At the LDA level, NiAs-type CrTe (P63/mmc) (remark: not the ground state) shows a density of states within about 0.2 eV of the Fermi level of 1.332 states/eV per atom and a largest spin moment on one atom of 3.188 μB. When CrTe (P63/mmc) is measured, the ordered moment is 2.45 μB (NiAs type, for Cr).

At the PBE level, κ-aluminium oxide shows a formation energy of -3.0 eV/atom. As measured, it has a formation enthalpy of -397 kcal/mol (κ, 298 K).

At the PBEsol level, FeB-type manganese monoboride (Pnma) ((001)-plane biaxial strain: +4.5%) shows a lattice constant a of 5.602 Å, a lattice constant b of 3.096 Å, a lattice constant c of 3.972 Å, a density of 6.339 g/cm³, a mean distance to the nearest neighbour of 1.990 Å and a shortest distance from Mn to its first shell of neighbours of 2.135 Å. Measurements on MnB (Pnma) find a = 5.56, b = 2.977, c = 4.145 Å (diffraction, on the paper's own axes). Measurements on unstrained MnB (orthorhombic, Pnma) find a density of 6.45 g/cm³ (298 K).

According to r²SCAN, RhCu₂Al₃ (Fmm2) (at 10 gigapascals) has a density of states within about 0.2 eV of the Fermi level of 0.242 states/eV per atom.

According to AM05, AuGaSeTe (R3m) has a density of states within about 0.2 eV of the Fermi level of 0.178 states/eV per atom and a mean Fermi velocity of 3.443 10⁵ m/s.

At the PBE level, CoNi₅Al₆ (P2/m) ((001)-plane biaxial strain: -0.8%) shows a volume of 12 Å³/atom.

At the r²SCAN level, rock-salt germanium monoselenide shows a density of 5.682 g/cm³, a mean distance to the nearest neighbour of 2.808 Å, a lattice constant a of 5.617 Å and a mean distance from the Se site to its 6 nearest neighbours of 2.808 Å. As measured, GeSe (Fm-3m) has a = 5.73 Å (high-temperature cubic B1). As measured, GeSe (orthorhombic, Pnma) has a density of 5.6 g/cm³ (298 K).

According to PBE+D3(BJ), MoReTe₄ (P6̄m2) has a volume of 24 Å³/atom.

At the PBE level, TiReSi (P6̄2m) (uniaxial strain ∥ [0001]: +2%) shows a density of states within about 0.2 eV of the Fermi level of 0.261 states/eV per atom, an energy relative to the unstrained cell of 4.539 meV/atom and a uniaxial stress, positive in tension of 4.928 GPa.

At the PBEsol level, AuNiB (Pmn2₁) shows a volume of 12 Å³/atom.

According to PBEsol, cadmium diarsenate (Cd₂As₂O₇) (C2/m) (using the Mg₂As₂O₇ cell parameters) has a mean distance to the nearest neighbour of 1.750 Å and a mean distance from the Cd site to its 6 nearest neighbours of 2.174 Å.

At the PBE+SOC level, AlPt₂ (I4/mmm) (remark: doubtful) shows a mean Fermi velocity of 7.514 10⁵ m/s.

According to PBE, Ga₃P₂Sb (I4̄m2) has a computed smallest direct gap of 0.267 eV. When Ga3P2Sb (alloy, F-43m) is measured, the band gap is 1.65 eV (film).

According to PET-OMAD-S (machine-learned potential), Ba₂ZrTiO₆ (Fm3̄m) (uniaxial strain ∥ [110]: -1.5%) has an energy relative to the unstrained cell of 2.354 meV/atom and a uniaxial stress, positive in tension of -3.757 GPa.

According to r²SCAN, BaCoV₃O₁₀ (P1̄) has a magnetic moment of 0.0 μB/atom.

According to PET-OMat-S (machine-learned potential), MoPtNi (Imm2) has a formation energy of -0.3 eV/atom.